## KYCd2Te4 in P-3m1, bands: hse06, direction: fastest, kelvin: 300, field: 100, length: 50
ensemble Monte Carlo (on r²SCAN's valleys corrected by HSE06) results
maximum drift velocity of electrons: 0.60 10⁷ cm/s
field at which electrons reach 90% of their maximum velocity: 88 kV/cm
drift velocity of electrons at 100 kV/cm: 0.58 10⁷ cm/s
mean energy of electrons at 100 kV/cm: 0.149 eV
mean velocity of electrons over their first 50 nm at 100 kV/cm: 0.59 10⁷ cm/s
electron mobility along the field by Monte Carlo: 71 cm²/(V s)

## PbMoO4 in I4_1/a, temperature: 300
Boltzmann equation in PET-MAD, on a structure that the potential relaxed and DFT didn't results
share of the lattice thermal conductivity that is tunnelling between modes at 300 K by the Boltzmann equation in a learned potential: 25.02 %
share of the heat-carrying phonons' scattering that is by four-phonon collisions at 300 K by the Boltzmann equation in a learned potential: 16.4 %
free path beyond which half of the heat is carried at 300 K by the Boltzmann equation in a learned potential: 3.5 nm
lattice thermal conductivity along a at 300 K by the Boltzmann equation in a learned potential: 1.43 W/(m K)
lattice thermal conductivity along b at 300 K by the Boltzmann equation in a learned potential: 1.43 W/(m K)
lattice thermal conductivity along c at 300 K by the Boltzmann equation in a learned potential: 1.17 W/(m K)
observed: thermal conductivity 1.5 W/(m K) (295 K, quoted from Pinnow et al.), thermal conductivity 1.5 W/(m K) (along c)

## Sc5C2S3 in R-3m, spin-orbit: if heavy
r2SCAN meta-GGA results
resistivity at 300 K of a square wire 8 nm wide in r2SCAN, with any correction for spin-orbit coupling: 50.1 μΩ cm

## KMg2BiSe in P2_1/c, donors: 10, acceptors: 10, bias: 0.3
HSE06 with spin-orbit coupling results
calculated excess of its least direct gap over that gap: 0.00 eV
density-of-states mass of the n side's electrons: 0.18 mₑ

## Zr2OsPtSb2 in P21/m
Meep, on r²SCAN results
wire-grid extinction ratio at 365 nm: 35.3 dB
wire-grid transmittance at 365 nm: 64 %

## TiSi3C4 in P3m1
r²SCAN with the gap of HSE06, with independent particles results
film's extinction coefficient k at 532 nm: 0.00
film's refractive index n at 532 nm: 3.73

## BiScGe2Te6 in R3, temperature: 600, bands: hse06, carriers: electrons, doping: 19
perturbation theory (r²SCAN) results
electronic permittivity, as AMSET was given it: 11.9

## BiAlTe in Pnma
optB88-vdW results
density: 6.14 g/cm³
energy above competing phases: 12 meV/atom

## Co3Mn7O11 in P1
Boltzmann equation in r²SCAN+U results
remark: without scattering by spins
ratio of the best direction's lattice thermal conductivity to the worst's at 300 K by the Boltzmann equation in r2SCAN+U: 1.28
lattice thermal conductivity in its worst direction at 300 K by the Boltzmann equation in r2SCAN+U: 3.29 W/(m K)
mean lattice thermal conductivity in r2SCAN+U at 300 K: 3.68 W/(m K)

## Mg3GaO2 in P6_3/mmc
r2SCAN meta-GGA results
shear modulus: 81 GPa
Young's modulus: 195 GPa

## K2MgSn in P6_3/mmc, temperature: 300
Boltzmann equation in PET-MAD, on a structure that the potential relaxed and DFT didn't results
share of the lattice thermal conductivity that is tunnelling between modes at 300 K by the Boltzmann equation in a learned potential: 4.51 %
share of the heat-carrying phonons' scattering that is by four-phonon collisions at 300 K by the Boltzmann equation in a learned potential: 11.2 %
free path beyond which half of the heat is carried at 300 K by the Boltzmann equation in a learned potential: 25.6 nm
lattice thermal conductivity along a at 300 K by the Boltzmann equation in a learned potential: 2.25 W/(m K)
lattice thermal conductivity along b at 300 K by the Boltzmann equation in a learned potential: 2.25 W/(m K)
lattice thermal conductivity along c at 300 K by the Boltzmann equation in a learned potential: 1.30 W/(m K)

## HoNiC2 in Amm2, (1 0 0) slab, treated as non-magnetic
r2SCAN meta-GGA results
surface energy: 1.94 J/m2

## LiAgSb in F-43m
r2SCAN meta-GGA results
bulk modulus: 54 GPa

## SO2Cl2 in Fdd2
optB86b-vdW results
volume: 21.4 Å³/atom

## ZnGaGeN3 in C2221
r2SCAN meta-GGA results
net magnetic moment: 0.00 μB/atom

## RuBe4Si in F-43m
r2SCAN meta-GGA results
formation energy: -0.38 eV/atom